Q: What does GGA-PBE give for trigonal Li2Na2TeSe3 (space group P3m1)?
A: The lattice constant a is 4.559 Å, the lattice constant c is 10.87 Å, the density is 3.603 g/cm³, the mean distance to the nearest neighbour is 2.747 Å, the shortest distance from Na to its first shell of neighbours is 2.898 Å and the longest distance from Na to its first shell of neighbours is 3.063 Å.

Task: estimate the WC result for tetragonal GeZrO4 (space group P4/nbm).
Answer: computed band gap 3.36 eV

Task: estimate the vdW-DF-cx result for monoclinic MgPbS2 (space group Cm) (remark: doubtful).
Answer: computed smallest direct gap 1.219 eV

Task: estimate the PBE+D3(BJ) result for 3R-TaS2 (space group R3m).
Answer: bulk modulus 58 GPa

Task: estimate the GGA-PBE result for GeSiO4 (space group I-4) (on the lattice of SnSiO4).
Answer: lowest optical phonon at the zone centre (negative if imaginary) 103.9 cm⁻¹

Task: estimate the r²SCANh result for cubic Sn3N4 (space group I-43d) (at 20 GPa).
Answer: computed band gap 2.39 eV
Measurements on Sn3N4 (Fd-3m) at ambient pressure find a band gap of 1.6 eV (powder, soft X-ray absorption and emission spectroscopy).

Q: What does MACE-MPA-0 (machine-learned potential) give for monoclinic NiCo5Ir2 (space group C2/m) (+1.6% uniaxial strain along [100], other dimensions held)?
A: The energy relative to the unstrained cell is 3.855 meV/atom and the uniaxial stress, positive in tension is 6.229 GPa.

Q: What does GGA-PBEsol give for rhombohedral Pb2SSe (space group R-3m) (remark: without LO-TO splitting)?
A: The highest zone-center phonon frequency is 189 cm-1.

Q: What does GGA-PBEsol give for Fe3Mn (space group Pm-3m) (remark: doubtful: the cells may be in different spin or electronic states, so their differences needn't come from the stated change)?
A: The resistivity times mean free path, ρλ (mean over directions) is 3.996 10⁻¹⁶ Ω m².

Q: What does PBE+D3 give for Tl2Ga2Se3Te (space group P3m1) (remark: doubtful: it includes the strain energy of another functional's geometry)?
A: The formation energy is -0.31 eV/atom.

Task: estimate the PBE0 result for rhombohedral Sn2Pb3S2Se3 (space group R3m) (+1.5% biaxial strain in the (001) plane) (remark: doubtful: the step to a band edge, which was taken from another method's bands, may not hold here).
Answer: computed smallest direct gap 0.883 eV

Task: estimate the GGA-PBEsol result for spinel Co3S4 (+0.75% biaxial strain in the (001) plane).
Answer: lowest optical phonon at the zone centre (negative if imaginary) 70.35 cm⁻¹